DFT results

CdZn2STeSe [C2] | DFT (r2SCAN) | volume per atom 25 Å3/atom
YPt4In [F-43m] | PET-OMat-S (machine-learned potential) | volume per atom 19 Å3/atom
CaF2 [Pnma] | DFT-PBEsol | volume per atom 12 Å3/atom; vs expt.: CaF2 (Fm-3m): volume 13.59 Å³/atom (diffraction)
Na3Ag2F4Br [Cm] | DFT (r2SCAN) | volume per atom 16 Å3/atom
Mn-Pt-Ni compound Mn2PtNi9 [P-3m1] | DFT-PBEsol | volume per atom 11 Å3/atom
Fe-Co-Mn-Ni compound Fe2CoMn2Ni [P4mm] | MACE-MPA-0 (machine-learned potential) | volume per atom 11 Å3/atom
V-Ni compound VNi [P2_1/m] | SevenNet-l3i5 (machine-learned potential) | volume per atom 12 Å3/atom
VWGe2Si2 [P4mm] | MS-PBEl | volume per atom 14 Å3/atom
V-Cr-Fe compound V4CrFe [P4/mmm], biaxial ε_∥ = +2%, (001) plane | hybrid DFT (HSE06) | volume per atom 12 Å3/atom
yttrium silver gold telluride (Y2AgAuTe) [P-6m2], under 6 GPa | HISS | volume per atom 25 Å3/atom
gamma-TeO2 [P2_12_12_1], uniaxial [100] strain of -2.4% | DFT (r2SCAN) | volume per atom 16 Å3/atom; vs expt.: unstrained TeO2 (P212121): volume 15.23 Å³/atom (diffraction)
Mn-Pt compound MnPt5 [P4/mmm] | MACE-MPA-0 (machine-learned potential) (remark: not the ground state) | volume per atom 15 Å3/atom